Compound  Space group  Case  Theory  Remark  Result  lab value
CsBi2F7  Cmmm  -  r²SCAN+SOC  doubtful: it includes the strain energy of another functional's geometry  formation energy from the elements -2.57 eV/atom  -
MgPd4Zn3  P4/mmm  neutral Pd-on-Mg antisite, 32-atom cell, from the pure elements  SevenNet-l3i5 (machine-learned potential)  -  formation energy 0.86 eV  -
In2AlGa6Ag3La3  F222  -  MACE-MPA-0 (machine-learned potential)  -  bulk modulus B0 70 GPa  -
Fe6SiGe2  P-62m  (10-10) face, film thickness 16.7 Å  GGA-PBEsol  -  work function 4.75 eV  -
Ga4Sc2La  Immm  (001) face, film thickness 8.8 Å  r²SCAN+SOC  -  density of electronic states g(E) within roughly 0.2 eV on either side of the Fermi level 0.458 states/eV per atom  -
AlCuTi2  P21/m  (001) face, film thickness 22.5 Å  GGA-PBEsol  -  surface energy 2.54 J/m^2  -
TiIrZn2  F-43m  (110) surface, 10.8 Å film  HISS+SOC  doubtful: it includes the strain energy of another functional's geometry  surface energy 1.75 J/m^2  -
ordered Ga0.8Al0.2P  R3m  (11-20) face, film thickness 7.7 Å  r²SCAN  -  ionization energy 5.70 eV  -
alpha′-Ag3In  Pm-3m  Cr substituting for Ag, 1 in 24  r²SCAN  doubtful  density of electronic states g(E) within roughly 0.4 eV on either side of the Fermi level 0.322 states/eV per atom; total spin moment ms of the cell 3.867 μB  -
CeH2P2O6  P-3m1  -  MACE-MPA-0+D3(BJ) (machine-learned potential)  -  volume per atom 14.9 A^3/atom  volume = 14.28 Å³/atom (293 K, diffraction)
PtCaN  P42/mmc  neutral calcium monovacancy (VCa), periodic cell with 24 atoms  LDA  doubtful  density of electronic states g(E) within roughly 0.4 eV on either side of the Fermi level 0.326 states/eV per atom  -
Au6Si  P4/mmm  copper-on-gold substitution (CuAu) (site 2 of 3), 1 out of 24  HSE06  -  substitutional energy -0.15 eV  -
SrV3O8  C2/m  (100) surface, 12.9 Å film  GGA-PBEsol  -  density of electronic states g(E) within roughly 0.2 eV on either side of the Fermi level 0.333 states/eV per atom; near-EF spin polarization 83.34 %; largest atomic spin magnetic moment 0.569 μB  -
Ga2InB2Sb5  R3m  (11-20) face, film thickness 8.2 Å  HSE06  -  ionization energy 4.86 eV  -
ZnCu2Zr2  P4/mbm  neutral zinc monovacancy (VZn), 30-site supercell, all Δμ = 0 relative to the elemental phases  r²SCAN  -  formation energy 2.71 eV  -
Cd3Mg3S5Te  Cm  neutral magnesium monovacancy (VMg) (next to 4 S), 36-site supercell, all Δμ = 0 relative to the elemental phases  PET-OMat-S (machine-learned potential)  -  formation energy 4.99 eV  -
GaZnMg  C2/m  -  r²SCAN  -  a-axis lattice constant 9.870 Å; unit cell dimension b 4.240 Å; unit-cell parameter c 6.555 Å; D_calc 5.051 g/cm^3; mean NN distance 2.627 Å; angle between the a and c axes of the conventional cell 130.2 degrees  -
InIr2Mg  Fm-3m  (110) face, film thickness 11.1 Å  optB88-vdW  -  work function 4.53 eV  -
AlAuTi  P63/mmc  (11-20) face, film thickness 4.4 Å  HSE12s  -  density of electronic states g(E) within roughly 0.2 eV on either side of the Fermi level 0.826 states/eV per atom  -
monoclinic As2Te3  -  yttrium-on-tellurium substitution (YTe) (site 3 of 3), 1 out of 18  rVV10  doubtful  substitutional energy -1.65 eV  -
NiPd4La2Sb3  P-4m2  -  r²SCAN  -  a-axis lattice constant 4.511 Å; unit-cell parameter c 10.55 Å  -
Al6B2N2AsP5  P1  -  r²SCAN  -  D_calc 2.893 g/cm^3; mean NN distance 1.989 Å; a-axis lattice constant 6.113 Å; unit cell dimension b 7.057 Å; unit-cell parameter c 7.141 Å; mean separation ⟨d⟩ between phosphorus and its 3 closest neighbors 2.222 Å  -
Ga2MnSbO8  Cmmm  neutral oxygen monovacancy (VO) (next to 1 Ga, 1 Mn and 1 Sb), 24-site supercell, all Δμ = 0 relative to the elemental phases  BEEF-vdW  doubtful: it includes the strain energy of another functional's geometry  formation energy 1.30 eV  -
Sn2MgO3  Pmmn  neutral magnesium monovacancy (VMg), 24-site supercell, all Δμ = 0 relative to the elemental phases  rev-vdW-DF2  doubtful: it includes the strain energy of another functional's geometry  formation energy 5.06 eV  -